According to r2SCAN0, HfCa₆O₈ (space group Fm3̄m) has a total magnetic moment per atom of 0.00 μB/atom.
According to HSE06 without dispersion (on r2SCAN+rVV10's structures), Bi₂PbSe₄ (space group R3̄m) (scheme: MBD-FI, parts: layers) has an exfoliation energy per unit area from dispersion-uncorrected HSE06 of -1.0 meV/Å^2.
According to DFT (r2SCAN), MoHf₅N₆ (space group C2/m) has a calculated density of 13.04 g/cm3, a ΔE vs. competing phases of 105 meV atom⁻¹, a cohesive energy per atom of 7.16 eV/atom and a density of states at the Fermi energy of 0.37 per eV per atom.
According to DFT (r2SCAN), Ir₅Fe₁₁ (space group P4/mmm) has a shear modulus of elasticity of 107 GPa and a Young modulus of 276 GPa.
According to DFT (r2SCAN), CrScSr₂AsO₃ (space group P4/nmm) has a calculated density of 4.92 g/cm3, a ΔE vs. competing phases of -6 meV atom⁻¹, a cohesive energy per atom of 5.40 eV/atom and a density of states at the Fermi energy of 0.23 per eV per atom.
According to DFT (r2SCAN), the (110) surface of ZnIn2GeN4 (space group I-42m) (remark: from the mean of two faces 0.9 eV apart) has an electron affinity (semilocal DFT) of 4.96 eV and a semilocal ionization energy of 5.74 eV.
According to DFT-PBEsol, Ni₂NbSe₃ (space group P2₁/m) has a shear modulus of elasticity of 17 GPa and a Young modulus of 43 GPa.
According to DFT (r2SCAN), the (001) Zr₄MgN₅ surface (space group I4/m) (remark: on (001), N next to Zr, H to N) has an E_FS(NH₃ dissociation, adjacent fragments, r²SCAN) of -0.27 eV.
According to r2SCAN+rVV10, the (211) tin ditelluride surface (space group I4/mcm) has a work function of 4.91 eV.
At the DFT (r2SCAN) level, CuZnGaSe3 (space group Cm) shows a bulk modulus B_0 of 67 GPa.
According to DFT (r2SCAN), the (511̄) GaCo₂Fe₈ surface (space group C2/m) has a surface energy per unit area of 2.36 J/m².
At the DFT (r2SCAN) level, Ir₃Y₂Si₅ (space group Ibam) shows a calculated density of 9.00 g/cm3, a ΔE vs. competing phases of -42 meV atom⁻¹, a cohesive energy per atom of 6.34 eV/atom and a density of states at the Fermi energy of 0.33 per eV per atom.
According to DFT (r2SCAN), Zr₃YN₄ (space group R3̄m) has an average volume per atom of 12.6 Å^3/atom.
According to the study of doping limits (r2SCAN, against HSE06's band edges), AlCd₂AgSe₄ (space group I4̄2m) has a depth of the n-type pinning level below the bottom of the conduction band of 0.22 eV and a lowest Fermi level attainable by p-type doping, referenced to the VBM of 0.55 eV.
According to r2SCAN+U+rVV10, Si2Te (space group Cmcm) has a bulk modulus B_0 of 38 GPa.
At the DFT (r2SCAN) level, the (001) surface of TaBe12 (space group I4/mmm) shows a surface energy per unit area of 2.56 J/m².
According to DFT (r2SCAN), Al₂₄Ti₇Sb (space group P4/mmm) has a total magnetic moment per atom of 0.00 μB/atom.
According to r2SCAN+rVV10, CuZn2InSe4 (space group I-42m) has a γ_(001) for the most stable termination of 0.639 J/m².
According to r2SCAN+rVV10, Sn₂Sr₃O₇ (space group Cmcm) has an average volume per atom of 14.1 Å^3/atom. In the lab, it shows a volume of 14.12 Å³/atom (diffraction).
At the DFT (r2SCAN) level, Fe8Pt (space group I4/mmm) shows a total magnetic moment per atom of 2.49 μB/atom.
According to G0W0@r2SCAN, CdI2-type hafnium(IV) sulfide has a calculated electronic energy gap E_g in the G0W0 approximation of 2.22 eV. Measurements on HfS2 (P-3m1) find a band gap of 2.0 eV (1T layered).
According to DFT (r2SCAN), Ba3W2O9 (space group R-3c) has a calculated density of 7.36 g/cm3, a ΔE vs. competing phases of 0 meV atom⁻¹ and a cohesive energy per atom of 6.32 eV/atom.
At the r2SCAN+rVV10 level, wurtzite indium mononitride (space group P6₃mc) shows a total magnetic moment per atom of 0.00 μB/atom.
According to DFT-PBEsol, the (210) InHo surface (space group Pm3̄m) has a surface energy per unit area of 1.19 J/m².
At the DFT (r2SCAN) level, Ni₂CaGe (space group P6₃/mmc) shows a bulk modulus B_0 of 82 GPa.
According to hybrid DFT (HSE06), thortveitite-type cadmium pyrovanadate has a HSE06 minimum same-k energy spacing from the lowest conduction band to the next near the conduction band minimum (up to 5 eV) of 0.37 eV.
According to DFT (r2SCAN), InYS₃ (space group P2₁2₁2₁) has an average volume per atom of 22.1 Å^3/atom.
At the DFT (r2SCAN) level, La3Ni2Cu3 (space group Cmcm) shows a shear modulus of elasticity of 15 GPa and a Young modulus of 43 GPa.
According to r2SCANh, a neutral vacancy on the O sublattice (V_O) in orthorhombic holmium orthochromite (in the oxygen-rich limit) has an E_f of 5.85 eV.
According to DFT (r2SCAN), Ti₃ZnN₂ (space group P6₃/mmc) has an enthalpy of formation of -1.40 eV/atom.
According to DFT (r2SCAN), CaAsP₂ (space group P1̄) has an average volume per atom of 21.3 Å^3/atom.
According to DFT (r2SCAN), interstitial B in Mg2C3 (space group C2/m) (remark: with one C atom pushed out of its site) has a V(host + one B atom) − V(host) of 14.6 Å³.